DFT-PBE predicts that GaAl<sub>3</sub>N<sub>4</sub> [P3m1, no. 156] has a calculated band gap of 3.2 eV. Experiment gives Al0.75Ga0.25N (alloy, wurtzite, P63mc) a band gap of 5.25 eV (film, 300 K, deep-UV photoluminescence). DFT-r2SCAN predicts that Ga<sub>2</sub>TeS [P4/mmm, no. 123] has a calculated band gap of 0.0 eV. DFT-PBEsol predicts that MnV2RuO6 [R3] has a calculated band gap of 0.0 eV. HSEsol gives Sc<sub>3</sub>GaN<sub>4</sub> [P4/mmm, no. 123] a calculated band gap of 1.2 eV. DFT-PBEsol gives B<sub>5</sub>P<sub>2</sub>As<sub>2</sub>Sb [I-4m2, no. 119] a calculated band gap of 0.3 eV. HSE06@PBE gives In<sub>3</sub>Ga<sub>5</sub>N<sub>8</sub> [Pm, no. 6] (biaxially strained by +1.5% in the (001) plane) a calculated band gap of 1.8 eV. r2SCAN+rVV10 predicts that TiSn<sub>3</sub>S<sub>4</sub>Se<sub>4</sub> [C2/m, no. 12] (+1.2% axial strain in the [001] direction) has a calculated band gap of 0.3 eV. GW (G0W0@PBEsol) gives GaYN<sub>2</sub> [P3m1, no. 156] a calculated band gap of 1.6 eV. DFT-HSE06 gives Sc<sub>2</sub>AlGaO<sub>6</sub> [R3, no. 146] a calculated band gap of 6.6 eV. r2SCAN+D3(BJ) predicts that SnSiO<sub>4</sub> [Cmmm, no. 65] (sheared by +3.6% between the [100] and [001] axes) has a calculated band gap of 2.6 eV. AM05 gives Pb<sub>3</sub>SnRu<sub>2</sub>O<sub>9</sub> [P4/mmm, no. 123] (biaxially strained by +4.5% in the (001) plane) a calculated band gap of 0.0 eV. HSE06@PBE predicts that KRbSn<sub>2</sub>O<sub>3</sub> [R-3m, no. 166] (biaxially strained by +0.8% in the (0001) plane) has a calculated band gap of 1.6 eV. r2SCAN+D3(BJ) predicts that Zr<sub>4</sub>Se<sub>5</sub>S<sub>3</sub> [Cm, no. 8] has a calculated band gap of 0.4 eV. DFT-PBE predicts that HfGeTi<sub>2</sub>Se<sub>8</sub> [Pmm2, no. 25] has a calculated band gap of 0.0 eV. DFT-PBEsol predicts that In<sub>3</sub>P<sub>2</sub>As [I-4m2, no. 119] ((100) plane strained biaxially by +1.6%, remaining dimensions unchanged) has a calculated band gap of 0.0 eV. PBE+D3(BJ) predicts that trigonal Te [P3121] (+1% biaxial strain in the (0001) plane) (remark: doubtful: the gap is so narrow that the bands may be crossed or inverted) has a calculated band gap of 0.0 eV. When unstrained Te (P3121) is measured, the band gap is 0.33 eV (298 K). DFT-PBEsol gives Mn<sub>2</sub>GaAlGe<sub>2</sub> [P4mm, no. 99] ((110) plane strained biaxially by -2.4%, remaining dimensions unchanged) a calculated band gap of 0.0 eV. HSE06@PBE gives MgZnO<sub>2</sub> [P-4m2, no. 115] a calculated band gap of 3.6 eV. Measurements on Mg0.5Zn0.5O (alloy) find a band gap of 4.5 eV (film, metastable solid solution). DFT-PBEsol predicts that InAlSb<sub>2</sub> [Ima2, no. 46] has a calculated band gap of 0.5 eV. PW91 predicts that In<sub>2</sub>Al<sub>2</sub>P<sub>3</sub>Sb [Amm2, no. 38] (ordered, space group Imm2) has a calculated band gap of 0.6 eV. DFT-PBEsol gives Pd2PtNi5 [Cmmm] a calculated band gap of 0.0 eV. DFT-PBEsol predicts that Ti<sub>2</sub>V<sub>2</sub>CN [I-4m2, no. 119] has a calculated band gap of 0.0 eV. HSE06@PBE gives WMoO<sub>6</sub> [Cmm2, no. 35] a calculated band gap of 2.8 eV. HSE06@PBE gives tetragonal ZnF<sub>2</sub> (+3% axial strain in the [001] direction) a calculated band gap of 5.8 eV. In the lab, unstrained ZnF2 (P42/mnm) shows a band gap of 7.0 eV.